Formula, Space group, Functional, Formation energy per atom [eV per atom], measured
monoclinic Rh3Ru3Ge8, C2, DFT-PBEsol, -0.43, -
orthorhombic Ir2La3C2Br2, Immm, r2SCAN+rVV10, -1.08, -
tetragonal MoBa2O4, I4/mmm, DFT (r2SCAN), -2.71, -
hexagonal Hg2La2I, P63/mmc, r2SCAN+rVV10, -0.86, -
cubic SnPdCa, F-43m, DFT (r2SCAN), -0.66, -
cubic SnF2 (tin(II) fluoride), Fm-3m, DFT (r2SCAN), -2.26, "SnF2 (monoclinic, C2/c): formation enthalpy -649 kJ/mol"
cubic GaNb12Ge2Te, Fm-3, DFT (r2SCAN), -0.29, -
tetragonal Pd2LuLi2, I4/mmm, DFT (r2SCAN), -0.60, -
orthorhombic Pd3S, Cmcm, r2SCAN+rVV10, -0.27, -
ε1-copper germanide, -, DFT-PBE, 0.00, -
triclinic Ti2O5C2N2, P-1, rev-vdW-DF2, -1.24, -
elpasolite ErNaCs2Cl6, -, r2SCAN+rVV10, -2.54, "formation enthalpy -2405 kJ/mol, or -2.493 eV/atom (ideal cryolite (elpasolite), cubic, single crystal, 298 K, solution calorimetry with thermochemical cycle)"